1. LiTaO2 [R3m]: r2SCAN E_form -2.56 eV/atom
2. trigonal PtMg2SrLi2 [P-3m1, #164], element: Sr: a learned potential, harmonic, on a structure that the potential relaxed and DFT didn't frequency of the softest zone-centre optic mode with a machine-learning interatomic potential (negative when imaginary) 25 cm⁻¹, ω_max(Γ) (MLIP, no LO-TO splitting) 380 cm⁻¹, MLIP-predicted frequency of the softest cell-doubling mode (negative for an unstable mode) 8 cm⁻¹, MLIP minimum phonon frequency ω_min (negative if imaginary, otherwise 0) 0 cm⁻¹, MLIP maximum phonon frequency 392 cm⁻¹, mean phonon frequency ⟨ω⟩ (MLIP) 196 cm⁻¹
3. olivine-type Mg2SiS4 [Pnma]: HSE06 theoretical E_gap 4.03 eV
4. monoclinic barium tellurite (BaTeO3) [P21/m, #11]: r2SCAN mean atomic volume 18.8 Å³/atom [experiment: volume = 18.76 Å³/atom (diffraction)]
5. monoclinic Pb2CO3F2 [Cm, #8]: HSE06 theoretical E_gap 4.77 eV
6. W3Re2B4C3 [P3m1]: time-dependent r2SCAN main EELS peak energy (TDDFT) 27.7 eV
7. cubic perovskite PdCaH3: r2SCAN with the coupling to phonons γ (r2SCAN) 1.91 mJ/(mol K²)
8. cubic Mg3Er [Fm-3m, #225]: r2SCAN mean atomic volume 23.9 Å³/atom
9. orthorhombic CdLuCsTe3 [Cmcm, #63]: r2SCAN+rVV10, averaged at 300 K average hole effective mass 0.48 m0
10. orthorhombic lead pyrotantalate (Pb2Ta2O7) [Ima2, #46]: HSE06 (remark: without LO-TO splitting) highest-frequency Γ mode without LO–TO splitting 890 cm⁻¹
11. rhombohedral BaTiO3 [R3m]: at 0 K, r2SCAN largest linear electro-optic coefficient at constant strain 26.95 pm/V, n³r^S in the optimum orientation 310.6 pm/V, maximum clamped n³r/ε (ε along the applied field) 11.30 pm/V
12. monoclinic TiCa2GeO6 [P21/c, #14]: r2SCAN ε_inf 4.82, lowest zone-center optical phonon frequency 105 cm⁻¹, maximum zone-center phonon frequency with LO-TO splitting 829 cm⁻¹, wavenumber of the lowest infrared-active vibration 105 cm⁻¹, static birefringence 5.28
13. trigonal ScHgAgI6 [P312, #149]: r2SCAN+rVV10, averaged at 300 K average hole effective mass 0.63 m0
14. CuHS [P4/nmm]: r2SCAN+D4 net spin moment 0.00 μB per atom
15. orthorhombic In4BaTe [Cmcm, #63]: r2SCAN+rVV10 density ρ 6.36 g cm⁻³, atomization energy per atom 3.21 eV/atom, DOS at the Fermi level 0.31 per eV per atom
16. monoclinic BaB2O6H4 [C2/m, #12]: r2SCAN E_form -2.04 eV/atom
17. tetragonal CaSrLi2N2 [P4mm, #99]: r2SCAN net spin moment 0.00 μB per atom
18. orthorhombic GaTeCl [Pnnm, #58]: r2SCAN mean atomic volume 30.2 Å³/atom [experiment: volume = 28.80 Å³/atom (diffraction)]
19. LaPd5 [Cmmm]: PBEsol logarithmic average phonon frequency ω_log 11.2 meV, λ_ep⟨(ħω)²⟩ 28 meV²
20. rhombohedral LuNaO2 [R-3m, #166], temperature: 300: Boltzmann equation in PET-MAD (on a structure that the potential relaxed and DFT didn't) phonon MFP at 50% of cumulative κ_L at 300 K from the Boltzmann transport equation with an MLIP 35.2 nm
21. hexagonal Pt6EuNaB2 [P6/mmm, #191]: r2SCAN E_form -0.66 eV/atom
22. Rb2KZrOF5 [I4mm]: r2SCAN net spin moment 0.00 μB per atom
23. Ti5Si3O [P63/mcm]: phonons alone in r2SCAN, at 300 K electron MFP at 300 K 4.9 nm
24. hexagonal silver bromide (AgBr) [P63/mmc, #194]: r2SCAN, of the electrons alone optical index n 2.286, linear birefringence 0.130 [experiment: AgBr (Fm-3m): refractive index = 2.253 (at 589.3 nm)]
25. Li3S2 [P-3m1], gap: HSE06, wavelength: 350, thickness: 500: r2SCAN with independent particles and HSE06's gap, at long wavelengths n(0) (IPA) 1.94, static birefringence Δn (IPA) 0.251
26. orthorhombic ThPbSe [Cmcm, #63]: r2SCAN density ρ 10.08 g cm⁻³, energy above the convex hull of competing phases 150 meV per atom, atomization energy per atom 4.88 eV/atom, DOS at the Fermi level 0.24 per eV per atom
27. orthorhombic zinc tetrafluoroberyllate (ZnBeF4) [Cmcm, #63]: r2SCAN net spin moment 0.00 μB per atom
28. orthorhombic PtRb2S2 [Immm, #71], temperature: 300, bands: hse06, carriers: holes, doping: 19: strained cells' levels (r2SCAN, without spin-orbit coupling) hole deformation potential Ξ_h 1.5 eV
29. marcasite-type RuAs2 [Pnnm]: r2SCAN (remark: without LO-TO splitting) highest-frequency Γ mode without LO–TO splitting 303 cm⁻¹
30. Cs2TiO3 [Cmce]: r2SCAN+rVV10 E_form -2.67 eV/atom
31. hexagonal thorium disilicide (ThSi2) [P6/mmm, #191]: PBEsol, at 300 K with vibrations PBEsol volume at 300 K including vibrational effects 20.14 Å³/atom [experiment: volume = 20.38 Å³/atom (diffraction)]
32. monoclinic SnMgNa2S4 [P2/m, #10]: r2SCAN electron density-of-states effective mass 0.44 m0, electron effective mass in the lightest direction 0.28 m0, electron effective mass in the heaviest direction 0.64 m0, energy separation to the next conduction band at the CBM 3.47 eV, hole density-of-states effective mass 3.45 m0, m_h* along the lightest direction 0.44 m0